Calculated properties

1. SrAl2HfO6 (strontium aluminum hafnium oxide) in Imm2, +1.6% (001) biaxial strain: PBE0@PBE theoretical E_gap 6.69 eV
2. In2SeS in P-6m2, P-6m2 order with 0% unlike pairs: PBE+D3(BJ) formation enthalpy -0.53 eV/atom
3. CuTi4AlSe8 (copper titanium aluminum selenide) in F-43m: hybrid DFT (HSE06) largest atomic spin magnetic moment 0.904 Bohr magnetons
4. MoReS4 (molybdenum rhenium sulfide), two-dimensional structure, strained -3% along both in-plane axes: r2SCAN+SOC average DOS within approximately ±0.2 eV of the Fermi level 0.405 states/eV per atom
5. niobium(V) chloride (NbCl5) in Cmcm: PBE+D3(BJ) formation enthalpy -0.94 eV/atom [expt.: NbCl5 (C2/m): formation enthalpy -797.7 kJ/mol, or -1.378 eV per atom (at 298 K)]
6. β′-RuNb: rSCAN average DOS within approximately ±0.2 eV of the Fermi level 1.117 states/eV per atom, average Fermi velocity 4.808 10⁵ m/s
7. PdNiGe2 (palladium nickel germanide) in P2_1/c, biaxially strained by +3% in the (001) plane, cell otherwise fixed: DFT (PBE) theoretical E_gap 0.00 eV
8. TiBiO3 in Pm-3m: DFT (PBE) formation enthalpy -1.94 eV/atom
9. TiTa3NbC5 in R3m: SevenNet-l3i5 (machine-learned potential) arithmetic mean of the Voigt and Reuss shear moduli 162.4 GPa, polycrystalline Young's modulus (Hill) 411.3 GPa, elastic tensor component C11 501.9 GPa, elastic tensor component C12 174.9 GPa, elastic tensor component C13 208.5 GPa, elastic tensor component C33 452.4 GPa
10. KScZr2O6 in P4/mmm: DFT (PBE) ρ_calc 4.374 g/cm^3, mean nearest-neighbor separation 2.198 Å, unit-cell parameter a 4.082 Å, cell parameter along the c axis 8.258 Å, mean Zr-site bond distance (CN = 6) 2.070 Å
11. TiRuTe (titanium ruthenium telluride) in F-43m, +3% (111) biaxial strain: DFT (r2SCAN) unit-cell parameter a 6.172 Å, ρ_calc 7.828 g/cm^3, mean nearest-neighbor separation 2.584 Å, shortest Ru nearest-neighbour distance 2.553 Å, maximum distance from Ru to its first-shell neighbors 2.712 Å, relative change in the (111) interplanar spacing -2.840 %
12. Y3VO6 (yttrium vanadium oxide) in Cmc2_1: PBE+U net magnetization 0.20 μB/atom
13. Hf2Ru2VN5 (hafnium ruthenium vanadium nitride) in I4/mmm: PET-OMat-S (machine-learned potential) (remark: without LO-TO splitting) highest optical phonon frequency at Γ 622 cm-1
14. barium titanium selenide (BaTiSe3) in Amm2: SevenNet-l3i5 (machine-learned potential) formation enthalpy -1.46 eV/atom
15. TiSiO4 in F-43m, on the lattice of ZrSiO4: DFT (PBEsol) wavenumber of the lowest-lying optical phonon at the Brillouin zone centre (negative if imaginary) 191.5 cm-1, mean high-frequency relative permittivity 2.711
16. HfP2S6 in Fdd2, -0.5% (001) biaxial strain: DFT (r2SCAN) unit-cell parameter a 7.932 Å, unit-cell edge length b 11.37 Å, cell parameter along the c axis 21.71 Å, ρ_calc 2.936 g/cm^3, mean nearest-neighbor separation 2.077 Å, shortest S nearest-neighbour distance 2.013 Å